Computed values

PBE gives the indium gallium aluminum phosphide In₃GaAlP₅ (R3m) a calculated widest band gap in the vicinity of the Fermi level of 0.761 eV and a calculated occupied-unoccupied gap of 0.761 eV. HSE06 predicts that the gallium aluminum nitride GaAl₂N₃ (P6₃mc) has a calculated widest band gap in the vicinity of the Fermi level of 4.564 eV and a calculated occupied-unoccupied gap of 4.564 eV. Experiment gives GaAl2N3 (alloy, P63mc) a band gap of 4.87 eV (film, optical transmittance and reflectance). TPSS gives a neutral Cu-on-Ag antisite defect (Cu_Ag) in silver copper oxide AgCuO (Cmme) (24 atoms/cell) a calculated widest band gap in the vicinity of the Fermi level of 0.293 eV and a calculated occupied-unoccupied gap of 0.293 eV. PBE gives P substituting for As in Cu3AsS4 (Pmn21) (1 in 4) a calculated widest band gap in the vicinity of the Fermi level of 0.480 eV and a calculated occupied-unoccupied gap of 0.042 eV. Experimentally, undoped Cu3AsS4 (Pmn21) has a band gap of 1.24 eV. PBE0 gives a neutral Cu interstitial in Sc2TiSiO7 (Cm) (33-atom cell) a calculated widest band gap in the vicinity of the Fermi level of 3.096 eV, a calculated occupied-unoccupied gap of 1.275 eV, a total magnetization of the cell of 1 μB and a maximum spin magnetic moment on a single atom of 0.593 μB. LDA (VWN) gives WMoSSe₃ (P3m1) a calculated widest band gap in the vicinity of the Fermi level of 0.397 eV and a calculated occupied-unoccupied gap of 0.397 eV. r²SCAN predicts that the yttrium scandium indium nitride Y₂Sc₂InN₅ (R3̄m) has a calculated widest band gap in the vicinity of the Fermi level of 0.966 eV and a calculated occupied-unoccupied gap of 0.966 eV. PBE+D3 gives neutral interstitial F (Fᵢ) in hexagonal cadmium(II) selenide (36 atoms/cell) a calculated widest band gap in the vicinity of the Fermi level of 0.748 eV and a calculated occupied-unoccupied gap of 0.000 eV. In experiments on undoped CdSe (P63mc), the band gap is 1.74 eV (300 K). LDA predicts that a neutral O-site vacancy (V_O) in CdI2-type nickel(IV) oxide (-0.5% biaxial strain in the (0001) plane, 27-atom supercell) has a calculated widest band gap in the vicinity of the Fermi level of 0.500 eV and a calculated occupied-unoccupied gap of 0.500 eV. HSE06+D4 gives N substituting for O in PbSb2O6-type CaSb2O6 (P-31m) (16.7% N) a calculated widest band gap in the vicinity of the Fermi level of 2.954 eV, a calculated occupied-unoccupied gap of 2.954 eV, a total magnetization of the cell of 1 μB and a maximum spin magnetic moment on a single atom of 0.714 μB. Experiment gives undoped CaSb2O6 (P-31m) a band gap of 5.0 eV (powder, optical). PBE predicts that a neutral In-on-Al antisite in Cu2InAlO4 (P-3m1) (32-atom cell) has a calculated widest band gap in the vicinity of the Fermi level of 0.608 eV and a calculated occupied-unoccupied gap of 0.608 eV. PBEsol predicts that a neutral Zn-on-P antisite defect (Zn_P) in potassium zinc phosphide K₄ZnP₂ (R3̄m) (28 atoms/cell) has a calculated widest band gap in the vicinity of the Fermi level of 0.461 eV and a calculated occupied-unoccupied gap of 0.000 eV. GFN1-xTB (tight binding) gives a Cl-for-Se substitution (Cl_Se) in 3R-MoSSe (8.33% Cl-doped) (remark: doubtful: it relaxed to a cell whose proportions differ from the given one's by over 8%) a calculated widest band gap in the vicinity of the Fermi level of 0.552 eV and a calculated occupied-unoccupied gap of 0.000 eV. Experimentally, MoSSe (P3m1) has an optical gap of 1.68 eV (film, 1 layer, photoluminescence). PBE gives the sodium lithium carbide NaLiC₂ (C2) a calculated widest band gap in the vicinity of the Fermi level of 3.459 eV and a calculated occupied-unoccupied gap of 3.459 eV. LDA gives an Al-for-Zn substitution (Al_Zn) (site 2 of 2) in magnesium zinc oxide Mg₂Zn₃O₅ (Imm2) (substitution level 1/9) a calculated widest band gap in the vicinity of the Fermi level of 1.495 eV and a calculated occupied-unoccupied gap of 0.000 eV. Measurements on Zn0.6Mg0.4O (alloy, wurtzite, P63mc) find an optical gap of 4.35 eV (film, 298 K, direct-gap plot, excitonic edge, barrier layer, optical transmittance). LDA predicts that CsZnBP₂O₈ (P1̄) has a calculated widest band gap in the vicinity of the Fermi level of 5.177 eV and a calculated occupied-unoccupied gap of 5.177 eV. HSE06+D3(BJ) gives a neutral H interstitial in Mg6CdZnO8 (P2/m) (32-atom cell) a calculated widest band gap in the vicinity of the Fermi level of 2.740 eV, a calculated occupied-unoccupied gap of 0.372 eV, a total magnetization of the cell of 0.997 μB and a maximum spin magnetic moment on a single atom of 0.176 μB. HSE06@PBE predicts that MgZnSi₂O₆ (R3) has a calculated widest band gap in the vicinity of the Fermi level of 6.604 eV and a calculated occupied-unoccupied gap of 6.604 eV. GFN1-xTB (tight binding) predicts that GeSi₇ (R3m) has a calculated widest band gap in the vicinity of the Fermi level of 0.475 eV and a calculated occupied-unoccupied gap of 0.475 eV. HSE06 gives a neutral Si-on-Sn antisite defect (Si_Sn) in Si₂GeSn (P4̄m2) (32 atoms/cell) a calculated widest band gap in the vicinity of the Fermi level of 0.788 eV and a calculated occupied-unoccupied gap of 0.788 eV. PBE gives a neutral Te-site vacancy (V_Te) in Cu₃TeS₃Cl (Cm) (+0.5% biaxial strain in the (112̄0) plane, 32-atom supercell) a calculated widest band gap in the vicinity of the Fermi level of 0.441 eV and a calculated occupied-unoccupied gap of 0.000 eV. WC predicts that a F-for-O substitution (F_O) (site 5 of 5) in SiO₂ (silicon(IV) oxide) (C2) (substitution level 1/24) has a calculated widest band gap in the vicinity of the Fermi level of 2.474 eV and a calculated occupied-unoccupied gap of 0.886 eV. In experiments on undoped SiO2 (phase not stated), the band gap is 9.0 eV (300 K). r²SCAN gives SnGe₂N₄ (P2₁/m) a calculated widest band gap in the vicinity of the Fermi level of 1.626 eV and a calculated occupied-unoccupied gap of 1.626 eV. LAK predicts that Ge₁₁Si (P1) has a calculated widest band gap in the vicinity of the Fermi level of 0.798 eV and a calculated occupied-unoccupied gap of 0.798 eV.